Calculated properties

compound, symmetry, system, observed, method, remark, result
PbSnS2, -, "2D slab, -0.75% equibiaxial in-plane strain", -, DFT (PBE), -, mean distance to the nearest neighbour 2.642 Å; height between the outermost atoms 2.847 Å; shortest distance from Sn to its first shell of neighbours 2.611 Å; longest distance from Sn to its first shell of neighbours 2.774 Å
GaTiTaO6, P42nm, -, -, DFT (PBE), -, lattice constant a 4.682 Å; lattice constant c 9.065 Å; density 6.592 g/cm³; mean distance to the nearest neighbour 1.983 Å; shortest distance from Ta to its first shell of neighbours 1.993 Å; longest distance from Ta to its first shell of neighbours 2.015 Å
SiGe7, "Pmm2, No. 25", -, -, PET-MAD-S 1.6 (machine-learned potential), -, formation energy 0.0 eV/atom
In3Cu5O4, Cm, -, -, MACE-MPA-0 (machine-learned potential), -, lowest optical phonon at the zone centre (negative if imaginary) -82.26 cm⁻¹
Pb2SnS2Se, "Imm2, No. 44", -, -, DFT (PBEsol), -, formation energy -0.5 eV/atom
TiGe2, Immm, -, "TiGe2 (TiSi2 type, Fddd): density = 6.69 g/cm³ (X-ray)", DFT (PBE), -, density 6.536 g/cm³; mean distance to the nearest neighbour 2.766 Å; lattice constant a 3.128 Å; lattice constant b 3.554 Å; lattice constant c 8.827 Å; mean distance from the Ge site to its 12 nearest neighbours 2.874 Å
InB2As3, P3m1, -, -, MS2, -, density of states within about 0.2 eV of the Fermi level 0.278 states/eV per atom
lithium tetrabromoaluminate (LiAlBr4), -, 2D slab, -, PET-OMAD-S (machine-learned potential), -, formation energy -1.4 eV/atom
titanium arsenide (TiAs), "P6_3/mmc, No. 194", applied [1-100]–[11-20] shear of +1.5%, -, DFT (PBEsol), -, mean distance to the nearest neighbour 2.532 Å; shortest distance from As to its first shell of neighbours 2.504 Å; longest distance from As to its first shell of neighbours 2.622 Å
SnS2, -, sheet, -, PBEsol0, -, electron affinity 4.7 eV
CdZnTe2, "P3m1, No. 156", ε_biax = -2.4% in the (0001) plane, -, DFT (PBE), -, strain normal to the (0001) plane 1.514 %
PbSnSTe, R3m, +2.4% biaxial strain in the (11-20) plane, -, PET-OMat-S (machine-learned potential), -, "energy relative to the unstrained cell 5.237 meV/atom; mean in-plane stress, positive in tension 1.125 GPa"
Al2SeS, "P6_3mc, No. 186", -, -, PBE+D3(BJ), without LO-TO splitting, highest zone-center phonon 479 cm-1
titanium dioxide (TiO2), "Fd-3m, No. 227", -, TiO2 (P42/mnm): volume = 10.39 Å³/atom (diffraction), DFT (PBE), -, volume 25 Å³/atom
SrCdHf2O6, "Fm-3m, No. 225", -, -, DFT (PBEsol), -, formation energy -2.9 eV/atom
InGaSe2, "P-3m1, No. 164", -, -, hybrid DFT (HSE06), -, computed band gap 1.2 eV